Calculated properties

* Fe₂MnSi (space group Fm3̄m, No. 225), uniaxial strain ε = +1.5% along [001]: MS0 net magnetization 0.75 μB per atom; vs measured: unstrained Fe2MnSi (Fm-3m): saturation moment per atom = 0.65 μB (magnetization)
* MgAgAsO4 (space group Cmcm): PET-OMat-S (machine-learned potential) average volume per atom 12.6 Å³ per atom
* Nb3Al5 (space group Cmmm): PBEsol Debye temperature Θ_D from the average sound velocity 497.4 K
* AlCdSbSe (space group R3m, No. 160): HSE06 min. optical phonon freq. at Γ (imag. as negative) 46.04 cm^-1
* Ni₃B (trinickel boride) (space group R3̄c, No. 167): SevenNet-l3i5 (machine-learned potential) min. optical phonon freq. at Γ (imag. as negative) 117.7 cm^-1
* AsClMgSr (space group R3m, No. 160): PBEsol formation energy -1.38 eV per atom
* Li2O (space group P42/mnm), started as P42/mnm: r2SCAN energy difference ΔE with respect to the Fm3̄m phase 77.61 meV per atom
* CoMgSb (space group F4̄3m, No. 216): HISS density of electronic states g(E) within roughly 0.2 eV on either side of the Fermi level 0.547 states/eV per atom, ⟨v_F⟩ 7.370 10⁵ m/s, G_VRH 48.75 GPa, Young's modulus (Voigt–Reuss–Hill average) 126.4 GPa, c11 176.3 GPa, c12 66.77 GPa
* CdHgZn2S4 (space group Cm), at 6 GPa: DD-r2SCANH theoretical bandgap energy 2.60 eV
* C₂NNb₆ (space group P312, No. 149): r2SCAN ρ 7.937 g/cm3, mean distance to the closest neighbouring atom 2.173 Å, unit-cell edge length a 5.387 Å, c-axis lattice parameter 4.958 Å, average distance from N to its 6 nearest neighbors 2.168 Å, average distance from C to its 6 nearest neighbors 2.189 Å
* Cu2InGaTe4 (space group I-4), +1.5% biaxial strain in the (110) plane: PBEsol average volume per atom 28.7 Å³ per atom
* Al₆Nb₂Pt₃Ta (space group Cmmm, No. 65): HSE06 density of electronic states g(E) within roughly 0.4 eV on either side of the Fermi level 0.354 states/eV per atom, maximum phonon frequency at Γ (simulation cell) 345.2 cm^-1
* CdSnTe₄Zn₂ (space group C2/m, No. 12): PBEsol average volume per atom 25.5 Å³ per atom
* CsHF (space group C2/m), -1.5% uniaxial strain along [100]: PBEsol strain energy 0.644 meV per atom, stress along the uniaxial loading direction (positive for tension) -0.615 GPa
* AsGePZn (space group R3m, No. 160), at p = 2 GPa: r2SCAN average volume per atom 20.8 Å³ per atom
* NbAg4 (space group I4/m), -2% biaxial strain in the (001) plane: r2SCAN (remark: without LO-TO splitting) highest phonon wavenumber at q = 0 (without LO–TO splitting) 188 cm^-1